Simulation summary

Within DFT-PBE, a (110) slab of HgTe (mercury telluride) in F-43m, #216 (9.4 Å thick film) is found to have a CBM depth below vacuum of 4.34 eV. In the lab, HgTe (F-43m) shows an electron affinity of 5.5 eV.
Within vdW-DF-cx, the ordered Mg0.5Zn0.5Se(10-10) surface in P63mc, #186 (3.5 Å thick film) is found to have a CBM depth below vacuum of 3.12 eV.
A 2D sheet of AuBr (gold(I) bromide) in P42/ncm, #138 (3 monolayers) was studied in DFT-HSE06, where its CBM depth below vacuum equals 3.42 eV.
The (100) surface of In3Ga2AlP6 in C2 (6.0 Å film) was studied in DFT-PBEsol, where its CBM depth below vacuum equals 4.79 eV.
Within revPBE, the (110) surface of zinc-blende GaAs in F-43m (16.0 Å film) is found to have a CBM depth below vacuum of 3.86 eV. Experiment gives it an electron affinity of 4.07 eV (single crystal, (110) face, photoelectric threshold minus gap).
the Al2CS(11-20) surface in R3m, #160 (6.9 Å thick film) was studied in HSE06@PBE, where its CBM depth below vacuum equals 3.39 eV.
Within DFT-PBEsol, a (11-20) slab of NiP2O6 (nickel metaphosphate) in P-31m, #162 (9.0 Å thick film) (remark: not the ground state) is found to have a CBM depth below vacuum of 6.04 eV.
Within DFT (LDA), a sheet of In2SeS in R3m (1 layer) (remark: doubtful) is found to have a CBM depth below vacuum of 4.69 eV.
Within PBE0@PBE, a (110) slab of NaH (sodium hydride) in Fm-3m, #225 (8.5 Å thick film) is found to have a CBM depth below vacuum of 0.87 eV.
the beta-gallium oxide(100) surface (11.9 Å thick film) was studied in revPBE, where its CBM depth below vacuum equals 4.54 eV. Experiment gives the (100) surface of Ga2O3 (C2/m) an electron affinity of 4 eV (single crystal, (100) face, photoemission spectroscopy).
Within DFT-r2SCAN, the ordered InP0.4As0.6(11-20) surface in R3m, #160 (8.5 Å thick film) is found to have a CBM depth below vacuum of 3.89 eV.
The (110) surface of LiZnN in F-43m (8.7 Å film) was studied in HSE06@PBE, where its CBM depth below vacuum equals 3.33 eV.
A 2D sheet of MoO2Br2 (molybdenum dibromide dioxide) in Cc, #9 (layer number N = 1) was studied in DFT (LDA), where its CBM depth below vacuum equals 5.88 eV.
A (0001) surface slab of SiO2 (silica) (~7 Å thick, outermost O replaced by Se) was studied in HSE06@PBE, where its CBM depth below vacuum equals 3.63 eV.
A (111) slab of vacancy-ordered double perovskite cesium hexachloroplumbate(IV) in Fm-3m, #225 (12.5 Å thick film) was studied in PBE+D3(BJ), where its CBM depth below vacuum equals 5.33 eV.
Within PBEsol+D3(BJ), the GaAlO3(11-20) surface in R3c, #161 (9.8 Å thick film) is found to have a CBM depth below vacuum of 4.85 eV.